DFT results

crystal & symmetry & case & experimental value & method & remark & result \\
\hline
TaWS4 & Cm & sheet, 1 layer & - & DFT (LDA) & - & electron affinity 5.87 eV \\
Heusler ZnNi2Ge & - & neutral Ge vacancy, 32-site supercell, all Δμ = 0 relative to the elemental phases & - & WC & doubtful: it includes the strain energy of another functional's geometry & formation energy 2.02 eV \\
Li2SiO3 & Cmc21 & (110) surface, 4.6 Å film & - & r2SCAN+D4 & - & electron affinity 2.08 eV \\
L12 Rh3Th & - & neutral Th interstitial, supercell size: 32 atoms, chemical potential limit: Th-rich & - & r2SCAN+D3(BJ) & doubtful & formation energy 0.39 eV \\
rhombohedral SnTiZn2O6 & R3, No. 146 & - & - & DFT-PBEsol & - & static dielectric constant 27.0 \\
C49 TiSi2(001) & Cmcm, No. 63 & d_slab = 3.6 Å & TiSi2 (Fddd): work function = 4 eV & DFT-r2SCAN & - & work function 4.34 eV \\
monoclinic Zr3HfCa4S12 & Pm, No. 6 & - & - & DFT-PBEsol & - & density 3.963 g/cm³; mean distance to the nearest neighbour 2.567 Å; lattice constant a 8.178 Å; lattice constant b 3.691 Å; lattice constant c 13.84 Å; β of the conventional cell 90.09 ° \\
monoclinic ordered In0.375Ga0.625As & Cm, No. 8 & - & - & HSE03 & - & calculated band gap 0.66 eV \\
monoclinic Al3GaPSb3(010) & Cm, No. 8 & d_slab = 10.6 Å & - & DFT-PBEsol & - & surface energy 0.61 J/m2 \\
orthorhombic InAuPdPt(110) & Pmm2, No. 25 & d_slab = 7.1 Å & - & PET-MAD-S 1.6 (machine-learned potential) & - & surface energy 1.08 J/m2 \\
hexagonal GaTe & P63/mmc, No. 194 & nanosheet, 1 ML & GaTe (P63/mmc): smallest direct gap = 1.45 eV (film, optical transmission) & DFT (LDA) & - & calculated band gap 1.51 eV \\
orthorhombic Sc6GaInN8 & Fmm2, No. 42 & - & - & PET-MAD-S 1.6 (machine-learned potential) & - & bulk modulus 158 GPa \\
fcc Cu(110) & - & d_slab = 8.8 Å & - & PBE+D3(BJ) & - & density of states within about 0.2 eV of the Fermi level 0.290 states/eV per atom \\
rocksalt GdN(001) & - & d_slab = 4.9 Å & - & DFT-PBEsol & - & density of states within about 0.2 eV of the Fermi level 0.020 states/eV per atom; spin polarisation near the Fermi level 91.37 %; largest spin moment on one atom 6.797 μB \\
FeB-type NiY(010) & - & d_slab = 4.1 Å & - & DFT-PBEsol & doubtful & density of states within about 0.2 eV of the Fermi level 0.504 states/eV per atom \\
cubic InLi(110) & Pm-3m, No. 221 & d_slab = 9.4 Å & - & DFT-r2SCAN & - & mean distance to the nearest neighbour 2.972 Å; distance between the film's outermost nuclei 8.141 Å; shortest distance between two atoms 2.965 Å \\
trigonal B2NP(11-20) & P3m1, No. 156 & d_slab = 8.6 Å & - & PET-OMat-S (machine-learned potential) & - & surface energy -0.11 J/m2 \\
orthorhombic NiCoB2 & Pmn21, No. 31 & - & - & MACE-MPA-0 (machine-learned potential) & - & lowest optical phonon at the zone centre (negative if imaginary) 161.5 cm⁻¹ \\
Ti2Ni2GeSi & P21/m & (010) surface, 7.3 Å film & - & DFT (LDA) & - & work function 4.50 eV \\
orthorhombic ordered W0.5Mo0.5S2 & Pmmn, No. 59 & - & W0.5Mo0.5S2 (alloy, 2H, P63/mmc): smallest direct gap = 1.94 eV (80 K, reflectance spectroscopy) & rev-vdW-DF2 & - & calculated smallest direct gap 1.464 eV \\
tetragonal ZnBeO2(110) & I-42d, No. 122 & d_slab = 9.0 Å & - & HSE06@PBE & - & electron affinity 3.24 eV \\
tetragonal ordered PbS0.5Se0.5(110) & P4/mmm, No. 123 & d_slab = 6.0 Å & - & DFT-PBEsol & - & electron affinity 3.13 eV \\
monoclinic CoPt3Si4 & P21/m, No. 11 & - & - & SevenNet-0 (machine-learned potential) & - & elastic Debye temperature 248.5 K \\
cubic Co3Mn(111) & Pm-3m, No. 221 & d_slab = 7.9 Å & - & optB86b-vdW & doubtful & density of states within about 0.2 eV of the Fermi level 1.862 states/eV per atom \\